Calculated properties

crystal	symmetry	case	experiment	functional	remark	result
Au4SiGeO6	P1, triclinic	-	-	M05	-	median photon energy of the optical transitions 8.667 eV
CsAlH2(100) slab	Cmcm, orthorhombic	14.8 Å film	-	LDA	doubtful: it includes the strain energy of another functional's geometry	specific surface energy 0.4 J/m²
MnRu2Sb	Fm-3m	Co substituting for Mn, 1 in 8	-	MACE-MPA-0 (machine-learned potential)	-	energy of substitution 1.0 eV
Fe5CoNi4	-	film, in (110) orientation,, about 8 Å thick ({310} on the underlying tetragonal axes), with Mn for the outermost Fe	-	HSE	-	maximum spin magnetic moment on a single atom 4.232 Bohr magnetons
Ta3W2Mo(110) slab	P4/mmm, tetragonal	4.5 Å film	-	PBEsol+DMFT	-	largest long-lived d-shell local moment in the paramagnetic state 0.196 Bohr magnetons; maximum instantaneous local moment of a d shell 1.783 Bohr magnetons; mass enhancement m*/m 1.036
LaYO3	R-3	-	-	GGA-PBEsol	-	stiffness matrix element C44 47.07 GPa; ν_VRH 0.329; longitudinal sound speed in the polycrystalline material 5.683 km s⁻¹; speed of sound (shear waves, polycrystal) 2.866 km s⁻¹; Debye temperature from elastic constants 382.5 K
MgCd4Te5	R3m, rhombohedral	Sb substitutional on Te (site 4 of 5), 1 in 20	-	r²SCAN	doubtful: the moment doesn't fit the electron count, so bands are partly filled on this k-mesh	total spin magnetic moment of the cell 0.778 Bohr magnetons; maximum spin magnetic moment on a single atom 0.217 Bohr magnetons
MgCd5S6	R3, rhombohedral	Cu substitutional on Cd (site 3 of 3), 1 in 20	-	GGA-PBEsol	-	energy of substitution 1.7 eV
ZrTiGe2O8	Cm	neutral O vacancy (site 8 of 8), 36-atom cell, from the pure elements	-	HSE	doubtful: it includes the strain energy of another functional's geometry	defect formation energy 5.6 eV
Ge5Se6	C2/m, monoclinic	-	-	GGA-PBEsol	-	atomic volume 22 Å³ per atom
MgHg4Te5(010) slab	R3m, rhombohedral	6.9 Å film	-	GGA-PBEsol	doubtful: the cell's symmetry or starting geometry may have kept it from a lower structure	ionization potential 5.0 eV
PtCu3	I4/mmm, tetragonal	-	-	r²SCAN+SOC	-	D(E) averaged from about 0.4 eV below to about 0.4 eV above EF 0.382 states/eV per atom
Fe4Pd4Ni5	I4/m	(100) surface, 14.0 Å film	-	r²SCAN	-	calculated energy band gap 0.0 eV
Y4IrSi7	Cmmm, orthorhombic	close pair	-	HSE03	-	D(E) averaged from about 0.4 eV below to about 0.4 eV above EF 0.368 states/eV per atom
PbMn2Br6	C2/m	sheet, 1 layer	-	SevenNet-0+D3(BJ) (machine-learned potential)	-	cleavage energy Ecl 0.2 J/m²
YHBrI	R3m, rhombohedral	two-dimensional (2D) nanosheet, 3 layers	-	HSE06+D3	doubtful	EA 2.9 eV
K2HgSnTe4	I-42m, tetragonal	-	-	r²SCAN	-	stiffness matrix element C44 8.50 GPa; ν_VRH 0.259; longitudinal sound speed in the polycrystalline material 2.453 km s⁻¹; speed of sound (shear waves, polycrystal) 1.399 km s⁻¹; Debye temperature from elastic constants 141.3 K
tetragonal SrHfO3	I4/mcm, tetragonal	Rh substitutional on Hf, 1 in 6	-	SCAN	-	total spin magnetic moment of the cell 1 Bohr magnetons; maximum spin magnetic moment on a single atom 0.600 Bohr magnetons
TaW3S5Se3	Cm, monoclinic	neutral Se antisite on the W site (site 2 of 3), 24-atom cell	-	MS-PBEl	-	D(E) averaged from about 0.4 eV below to about 0.4 eV above EF 0.174 states/eV per atom
CoPt2	P-62m, hexagonal	Ni substitutional on Pt (12-fold site), 1 in 18	-	HSE	-	D(E) averaged from about 0.4 eV below to about 0.4 eV above EF 0.330 states/eV per atom; DOS spin polarization near EF -21.93 %; total spin magnetic moment of the cell 26.67 Bohr magnetons; maximum spin magnetic moment on a single atom 2.531 Bohr magnetons
SrBi2O6	P-31m, trigonal	Na substitutional on Bi, 1 in 6	-	TASK	-	total spin magnetic moment of the cell 4 Bohr magnetons; maximum spin magnetic moment on a single atom 0.561 Bohr magnetons
Sc3As2Se	C2/m, monoclinic	-	-	r²SCAN	-	a-axis lattice constant 6.693 Å; b 11.62 Å; cell parameter along the c axis 3.865 Å
In5P2As3(100) slab	C2, monoclinic	19.0 Å film	In5P2As3 (alloy, F-43m): band gap 0.79 eV (film, 77 K, photoluminescence)	HSE	-	calculated Eg (direct) 1.358 eV
RaCd2P2	P-3m1	(11-20) surface, 11.0 Å film	-	HSE	-	specific surface energy 0.6 J/m²